First-principles data

| compound | space group | system | theory | volume per atom [Å³ per atom] | experiment |
|---|---|---|---|---|---|
| titanium mononitride (TiN) | - | - | LAK | 9.8 | volume 9.51 Å³/atom (diffraction) |
| manganese disulphide (MnS$_2$) | Pa$\bar{3}$ | ferromagnetic configuration | LDA | 13.1 | - |
| fluorite-type SrCl2 | Fm-3m | - | PBEsol | 27.6 | volume 28.30 Å³/atom (diffraction) |
| LaLuAl$_2$O$_6$ | I$\bar{4}$2m | uniaxial [001] strain of +1.2% | PET-OMAD-S (machine-learned potential) | 10.5 | - |
| MgLa$_2$O$_4$ | I4/mmm | - | r2SCAN | 13.5 | - |
| PbTiO3 | Amm2 | - | PBE+U | 12.8 | PbTiO3 (P4mm): volume 12.67 Å³/atom (158 K, diffraction) |
| thallium(I) hexafluorosilicate (Tl$_2$SiF$_6$) | Fm$\bar{3}$m | -1% (111) biaxial strain | PBEsol | 16.4 | - |
| CoNi$_4$Si$_{10}$ | R$\bar{3}$m | uniaxial [0001] strain of -1.5% | r2SCAN | 12.7 | - |